Task: estimate the r2SCAN result for HfPdGe [P-62m, hexagonal].
Answer: volume 16.9 Å³ per atom

Q: What does r2SCAN+rVV10 give for Li4EuSb2 [R-3m, rhombohedral] (remark: the magnetic order is undecided)?
A: The magnetic moment is 1.00 μB per atom.

Q: What does r2SCAN+rVV10 give for MnGeN2 [Pna21]?
A: The volume is 11.7 Å³ per atom.

Q: What does r2SCAN give for CsK2LiSe4 [Ccce]?
A: The calculated band gap is 1.77 eV.

Q: What does PBE give for LiBePO4 [I-4, tetragonal]?
A: The formation energy is -2.48 eV per atom.

Task: estimate the r2SCAN+rVV10 result for TlCu4S3 [P4/mmm, tetragonal].
Answer: magnetic moment 0.00 μB per atom

Q: What does r2SCAN give for KLaTiTcO6 [P1, triclinic]?
A: The largest atomic moment is 1.53 μB, the magnetisation is 0.00 T and the lead of parallel spins over the best other order is -95 meV per magnetic atom.

Q: What does r2SCAN give for SrCaVN3 [C2/c, monoclinic] (no spin)?
A: The density is 4.10 g/cm³ and the cohesive energy is 5.21 eV/atom.

Q: What does r2SCAN+U give for Cs2FeO4 [C2/m]?
A: The magnetic moment is 0.00 μB per atom.

Q: What does r2SCAN+U+rVV10 give for CdMnCl4 [Fdd2, orthorhombic]?
A: The largest atomic moment is 4.49 μB, the magnetisation is 0.00 T and the lead of parallel spins over the best other order is -15 meV per magnetic atom.

Q: What does r2SCAN give for Ba2Be2HfO6 [Immm, orthorhombic]?
A: The magnetic moment is 0.00 μB per atom.

Task: estimate the r2SCAN+rVV10 result for PdB2S4 [C2/m, monoclinic].
Answer: formation energy -0.41 eV per atom

Task: estimate the r2SCAN result for Li2Pd2PtO7 [C2/m, monoclinic].
Answer: formation energy -0.94 eV per atom

Task: estimate the r2SCAN result for NaLa2Cu3P3 [P63/mmc, hexagonal].
Answer: density 5.53 g/cm³, energy above competing phases 41 meV/atom, cohesive energy 4.34 eV/atom and states at Fermi level 0.26 per eV per atom

Q: What does PBE give for Mn2CoGa [P4/mmm]?
A: The largest atomic moment is 3.01 μB, the magnetisation is 1.75 T, the size of the spin polarisation at Fermi level is 9 % and the lead of parallel spins over the best other order is 60 meV per magnetic atom.
Experimentally, Mn2CoGa (F-43m) has a net moment of 0.512 μB/atom (at 2 K, by magnetometry, on a single crystal).

Task: estimate the r2SCAN result for Si(CN2)2 [Pn-3m].
Answer: formation energy -0.21 eV per atom

Task: estimate the r2SCAN+rVV10 result for Cs4BiH [Cmc21].
Answer: volume 45.4 Å³ per atom

Task: estimate the r2SCAN result for Ti6ZnSn [P-6m2, hexagonal].
Answer: density 5.70 g/cm³, energy above competing phases 30 meV/atom, cohesive energy 4.31 eV/atom and states at Fermi level 0.44 per eV per atom

Q: What does r2SCAN give for Rb2Mo4O13 [C2/m, monoclinic]?
A: The magnetic moment is 0.00 μB per atom.

Q: What does PBE give for Rb2HgO2 [I4/mmm, tetragonal]?
A: The volume is 25.8 Å³ per atom.
Experimentally, Rb2HgO2 (I4/mmm) has a volume of 24.39 Å³/atom (diffraction).

Task: estimate the a learned potential, in random cells that it relaxed and DFT didn't result for L21 Fe2VAl (pair: Al V).
Answer: ordering energy by a learned potential, in cells that it relaxed and DFT didn't 62 meV per atom

Q: What does r2SCAN+rVV10 give for BaSbBr [Pnma, orthorhombic]?
A: The density is 5.55 g/cm³, the energy above competing phases is -33 meV/atom, the cohesive energy is 3.93 eV/atom and the states at Fermi level is 0.01 per eV per atom.

Q: What does PBE give for KThBe2As3 [I4mm, tetragonal]?
A: The formation energy is -0.56 eV per atom.

Q: What does r2SCAN+rVV10 give for Cs3Au3Bi2 [R-3m, rhombohedral]?
A: The magnetic moment is 0.00 μB per atom.

Task: estimate the r2SCAN result for LiCa2Mg [Fm-3m, cubic].
Answer: magnetic moment 0.00 μB per atom

Task: estimate the r2SCAN+U+rVV10 result for Mn(OH)3 [Cc].
Answer: largest atomic moment 3.40 μB and magnetisation 0.90 T

Task: estimate the PBE result for L12 CrPt3 [Pm-3m, cubic].
Answer: density 17.65 g/cm³, energy above competing phases -35 meV/atom, cohesive energy 5.43 eV/atom and states at Fermi level 1.37 per eV per atom

Q: What does PBE give for orthorhombic AgInSe2?
A: The magnetic moment is 0.00 μB per atom.

Task: estimate the r2SCAN+rVV10 result for EuB2O3F2 [P31m, trigonal].
Answer: density 5.56 g/cm³ and cohesive energy 6.35 eV/atom

Task: estimate the r2SCAN result for Sc2Cl3 [C2/m].
Answer: density 2.79 g/cm³, energy above competing phases 13 meV/atom and cohesive energy 4.40 eV/atom

Task: estimate the HSE06 result for Sr2MgOsO6 [I4/m, tetragonal].
Answer: largest atomic moment 0.87 μB, magnetisation 0.00 T and lead of parallel spins over the best other order -20 meV per magnetic atom

Q: What does r2SCAN give for CsMgAs [P4/nmm]?
A: The volume is 31.1 Å³ per atom.